IrAl$_3$S$_6$ (space group Cc) was studied in r²SCAN+rVV10, where its V/N equals 18.0 Å3/atom. Within the study of doping limits (r²SCAN, against HSE06's band edges), AlZn$_2$CuS$_4$ (space group I$\bar{4}$2m) is found to have a p-type doping limit relative to the valence band maximum of 0.42 eV and an n-type doping limit below the conduction band minimum of 1.13 eV. CrTiB$_2$O$_6$ (space group R$\bar{3}$) was studied in r²SCAN+U, where its modulus of rigidity equals 103 GPa and its Young's modulus equals 263 GPa. Within DFT (r2SCAN), K$_2$MoO$_7$S (space group Cc) is found to have an enthalpy of formation of -2.02 eV atom⁻¹. Within DFT (PBEsol), NbTiAlO$_6$ (space group I4) is found to have a magnetic moment of 0.00 Bohr magnetons per atom. Al$_4$MgB$_2$O$_{10}$ (space group P2$_1$/c) was studied in hybrid DFT (HSE06), where its calculated minimum direct band gap equals 8.12 eV. Within DFT (r2SCAN), V$_2$Ti$_3$Si$_3$ (space group P6$_3$/mcm) is found to have a largest local moment of 0.73 μ_B, a magnetization of 0.00 T, an absolute spin polarisation at the Fermi level of 0.00 % and a ferromagnetic stabilization energy relative to the lowest competing magnetic order of -16 meV per magnetic atom. FeNiP (space group Pnma) was studied in DFT (r2SCAN), where its K$_0$ equals 160 GPa. PbAl$_3$CdAs$_5$ (space group P1) was studied in DFT (r2SCAN), where its enthalpy of formation equals -0.39 eV atom⁻¹. Within DFT (r2SCAN), Zr7C3O6 (space group P-31m) is found to have a density of 5.93 g/cm³, a decomposition energy (negative if stable) of 97 meV atom⁻¹, an E$_{coh}$ of 7.41 eV atom⁻¹ and a density of states at the Fermi energy of 0.25 per eV per atom. a (11$\bar{2}$3)-oriented Ga$_7$YLa$_8$O$_{24}$ surface (space group R$\bar{3}$) was studied in DFT (r2SCAN), where its surface formation energy equals 1.23 J/m². CrBO$_3$ (space group Pnma) was studied in hybrid DFT (HSE06), where its magnetic moment equals 0.00 Bohr magnetons per atom. Within hybrid DFT (HSE06), Ga$_3$Cd$_4$Cu$_2$LiSe$_{10}$ (space group C2) is found to have a calculated E$_{gap}$ of 1.45 eV. Within DFT (r2SCAN), 24R-SiC is found to have a density of 3.17 g/cm³ and an E$_{coh}$ of 6.34 eV atom⁻¹. When SiC (phase not stated) is measured, the density is 3.2 g/cm³ (fibre) and the cohesive energy is 295 kcal/mol, or 6.4 eV per atom. Within DFT (r2SCAN), a (110)-oriented Y$_3$AsS$_3$ surface (space group I4$_1$32) is found to have a surface formation energy of 0.79 J/m². Within an estimate of Ce³⁺'s light (PBEsol ΔSCF and a learned potential's force constants, scaled to measurement), LuGdCaO$_4$ (space group Imma) is found to have an estimated photon energy of 5d → 4f emission from trivalent cerium of 2.41 eV. Nb$_{10}$Ta$_2$Cu$_{13}$O$_{36}$ (space group C2/m) was studied in DFT (r2SCAN) (remark: the magnetic order is undecided), where its magnetic moment equals 0.02 Bohr magnetons per atom. Sn$_3$NiY (space group I4/mmm) was studied in DFT (r2SCAN), where its density equals 7.24 g/cm³, its E$_{coh}$ equals 4.15 eV atom⁻¹ and its density of states at the Fermi energy equals 0.289 per eV per atom. Sc$_{35}$BaAs$_{25}$S$_{10}$ (space group Pmm2) was studied in DFT (r2SCAN), where its V/N equals 20.2 Å3/atom. Within DFT (r2SCAN), ZnMgSi$_2$O$_6$ (space group R3) is found to have a magnetic moment of 0.00 Bohr magnetons per atom. CsLi2TlSiO4 (space group Ima2) was studied in r²SCAN+rVV10, where its enthalpy of formation equals -2.20 eV atom⁻¹. Within DFT (r2SCAN), IrNiCo$_2$ (space group Cmcm) is found to have a density of 13.05 g/cm³, a decomposition energy (negative if stable) of -17 meV atom⁻¹, an E$_{coh}$ of 5.34 eV atom⁻¹ and a density of states at the Fermi energy of 0.47 per eV per atom. Within RPBE, a (010)-oriented Ga$_7$Co$_2$Mg$_3$ surface (space group C2/c) is found to have a RPBE molecular adsorption energy of N$_2$ of -0.11 eV. Within DFT (r2SCAN), LaYSiO4Te (space group Pbcm) is found to have a K$_0$ of 117 GPa.